HfSnS4 in C2/m, monoclinic | TM (remark: doubtful: it includes the strain energy of another functional's geometry) | ΔHf: -1.06 eV/atom
rock-salt tin(II) sulfide | MACE-MPA-0 (machine-learned potential) | ΔHf: -0.40 eV/atom; vs observed: SnS (Pnma): formation enthalpy = -105 kJ/mol
Co2AlInO8 in P-1, triclinic, ISPIN = 1 | OFR2 | D(E) averaged from about 0.4 eV below to about 0.4 eV above EF: 0.817 states/eV per atom
K2TeO2F4 in I4/m, on the lattice of Rb2TeO2F4 | mBJ | calculated energy band gap: 6.01 eV
Pb7Bi3O2 in I4/mmm, tetragonal | LDA | ΔHf: -0.39 eV/atom
SnGePb4 in P-3m1 | PBEsol | mean atomic volume: 36.4 Å3/atom
B5P2BiSb2 in R3m | r²SCAN | ΔHf: 0.28 eV/atom
Pt3Ni2 in P-1, triclinic, ↑↓↑↓ spin stacking of (100) planes | vdW-DF2 | D(E) averaged from about 0.2 eV below to about 0.2 eV above EF: 2.176 states/eV per atom | largest atomic spin magnetic moment: 0.077 μ_B
MgCd3Te4 in I-42m, tetragonal | r²SCANh | calculated minimum vertical band gap: 2.088 eV
Ge3SiC6 in R3m, rhombohedral | r²SCAN+rVV10 | lattice parameter along the a axis: 2.857 angstrom | unit cell dimension c: 45.85 angstrom | density: 4.888 g/cm^3 | mean NN distance: 1.759 angstrom
ScInAl2N4 in Cmmm, orthorhombic | AM05 (remark: doubtful: it includes the strain energy of another functional's geometry) | ΔHf: -1.01 eV/atom
LiAg2TaSe4 in I-4, tetragonal | PBEsol | ΔHf: -0.49 eV/atom
SrZrTeO6 in P312, trigonal | N12 | calculated minimum vertical band gap: 2.994 eV
Ta2CoIrGe2 in Pmc21, orthorhombic, (100) in-plane biaxial strain of +1.2% | r²SCAN | strain energy per atom: 4.253 meV per atom | average in-plane normal stress (+ tensile, − compressive): 3.895 GPa
SrAuSn2 in Cmcm, orthorhombic, ε = +2% along [100], all other strain components zero | r²SCAN | mean NN distance: 2.945 angstrom | smallest first-neighbour distance of gold: 2.686 angstrom | maximum first-shell Au–neighbour separation r_max: 2.856 angstrom
YRhH6 in R-3m, rhombohedral, -1% strain applied along the [0001] axis | r²SCAN | mean atomic volume: 8.2 Å3/atom
Zr4Pt2NiPd in Pm, monoclinic, (001) in-plane biaxial strain of -0.8% | HSE06 | mean atomic volume: 18.3 Å3/atom
Co2Pd3Mn4 in C2/m, monoclinic | PET-OMat-S (machine-learned potential) | mean atomic volume: 13.7 Å3/atom
RTP (RbTiPO5), at 2.5 gigapascals | r²SCAN | minimum optical phonon frequency ω_min at the Γ point (imaginary modes negative): 50.46 cm⁻¹
La2CoFeSi4 in Amm2, orthorhombic | PBEsol | ΔHf: -0.76 eV/atom
GaBPAs in R3m, rhombohedral, (0001) in-plane biaxial strain of -1.2% | HSE06 | calculated energy band gap: 1.24 eV
BaCa3S4 in P4/mmm, tetragonal | r²SCAN | mean atomic volume: 26.1 Å3/atom
Hf2PdS6 in P-1, triclinic | SCAN0 | calculated minimum vertical band gap: 2.559 eV
carbon disulphide in Pa-3, cubic | PET-OMat-S+D3(BJ) (machine-learned potential) | Hill-averaged shear modulus GH: 2.53 GPa | aggregate Young's modulus Y (VRH): 6.68 GPa | stiffness matrix element C11: 8.49 GPa | stiffness matrix element C12: 5.00 GPa | stiffness matrix element C44: 3.25 GPa | Poisson's ratio (Hill): 0.319
stannous oxide in I4/m, tetragonal | r²SCAN+rVV10 | mean atomic volume: 21.2 Å3/atom; vs observed: SnO (P4/nmm): volume = 18.13 Å³/atom (296 K, diffraction)
La3RuSi in Pm-3m | PET-OMAD-S (machine-learned potential) | mean atomic volume: 30.4 Å3/atom
MgZnPbTiO6 in R3, rhombohedral, at the lattice parameters of MgZnPbMnO6 | HSE06 | calculated energy band gap: 3.46 eV
ScIrCoGe in F-43m, cubic, at 20 gigapascals | PET-OMat-S (machine-learned potential) | mean atomic volume: 13.3 Å3/atom
Sr5PbTe6 in P-31m, trigonal | HSE06 | ΔHf: -1.64 eV/atom
Cd3Se2Te in P3m1 | HSEsol | calculated minimum vertical band gap: 0.820 eV
Si2GeSn in Pmm2, orthorhombic, (001) in-plane biaxial strain of +3% | r²SCAN | strain energy per atom: 16.53 meV per atom | average in-plane normal stress (+ tensile, − compressive): 3.595 GPa
Cs2Rb2AuBr2Cl in P2/m, monoclinic | PET-OMat-S (machine-learned potential) | minimum optical phonon frequency ω_min at the Γ point (imaginary modes negative): 27.38 cm⁻¹